rVV10 predicts that rhombohedral As₂Sb₂S₃ (space group #166) has a D(E) averaged from about 0.2 eV below to about 0.2 eV above EF of 0.160 states/eV per atom. r2SCAN gives La3Au3SbAs2H3 (space group R3) an orientationally averaged effective hole mass (harmonic average) of 0.226 mₑ, a frequency of the highest optical mode at Γ in the computed cell of 1310 cm^-1 and a formation energy referenced to the P3m1 phases of LaAuAsH and LaAuSbH of 3.331 meV per atom. PBEsol predicts that triclinic InGa₂AlO₆ (space group #1) has a Hill-averaged shear modulus GH of 73.81 GPa, a Young's modulus (Voigt–Reuss–Hill average) of 195.1 GPa, a frequency of the highest optical mode at Γ in the computed cell of 740.1 cm^-1, a formation energy referenced to the R3̄ phases of In₃AlO₆ and Ga₃AlO₆ of 23.16 meV per atom, a Poisson's ratio (Hill) of 0.322 and a polycrystalline P-wave velocity of 6.837 km s⁻¹. PBEsol predicts that YAlO3 (space group R32) has a cell volume per atom of 11 A^3/atom. Experiment gives YAlO3 (P63/mmc) a volume of 12.34 Å³/atom (diffraction).